DFT results

Task: estimate the PBE+D3 result for Zn2SnGeN4 (space group Pc) (-0.5% biaxial strain in the (010) plane).
Answer: calculated lowest direct band-gap energy E_dir 0.853 eV

Q: What does LDA give for CdHfSi2O7 (space group C2) (-2.4% biaxial strain in the (100) plane)?
A: The calculated lowest direct band-gap energy E_dir is 3.806 eV.

Q: What does B3LYP give for lead hafnium titanium oxide (Pb3HfTi2O9) (space group Cmmm) (at 2 GPa)?
A: The calculated lowest direct band-gap energy E_dir is 3.663 eV.

Task: estimate the AM05 result for GeTiO4 (space group Cmmm).
Answer: calculated lowest direct band-gap energy E_dir 1.246 eV

Experimentally, CsCl (Pm-3m) has a band gap of 8.3 eV.
Q: What does GW (G₀W₀@PBE) give for α-CsCl (space group Pm-3m)?
A: The calculated lowest direct band-gap energy E_dir is 7.550 eV.

Q: What does PBEsol give for GeSi5C6 (space group P3m1)?
A: The calculated lowest direct band-gap energy E_dir is 3.020 eV.

Experiment gives TiO2 (anatase, I41/amd) a smallest direct gap of 3.5 eV.
Q: What does HSE06 give for TiO2 (space group P42/nmc)?
A: The calculated lowest direct band-gap energy E_dir is 4.058 eV.

Task: estimate the LDA result for γ-potassium nitrate (+3% uniaxial strain along [1-100]).
Answer: calculated lowest direct band-gap energy E_dir 2.884 eV

Q: What does HSE06@PBE give for Sr2Bi2O4BrCl (space group Amm2) (-2.25% biaxial strain in the (001) plane)?
A: The calculated lowest direct band-gap energy E_dir is 4.468 eV.

Task: estimate the HSE06@PBE result for ordered Si0.5Ge0.5 (space group Pm) (+0.8% uniaxial strain along [010]).
Answer: calculated lowest direct band-gap energy E_dir 0.787 eV

Q: What does PBE0@PBE give for hafnium germanate (HfGeO4) (space group P-42_1m)?
A: The calculated lowest direct band-gap energy E_dir is 5.119 eV.

Q: What does HSE06@PBE give for ordered W0.5Mo0.5O3 (space group P2_1)?
A: The calculated lowest direct band-gap energy E_dir is 2.849 eV.

Q: What does PBE0 give for NaSrHfBiO6 (space group F-43m)?
A: The calculated lowest direct band-gap energy E_dir is 4.005 eV.

Task: estimate the PBE result for Na2Te (space group Fm-3m).
Answer: calculated lowest direct band-gap energy E_dir 2.033 eV

Q: What does PBEsol give for AgAuBr2 (space group P3m1) (on the lattice of AgAuI2)?
A: The calculated lowest direct band-gap energy E_dir is 0.776 eV.

Task: estimate the LDA result for Hf3Se2S4 (space group P-1).
Answer: calculated lowest direct band-gap energy E_dir 1.242 eV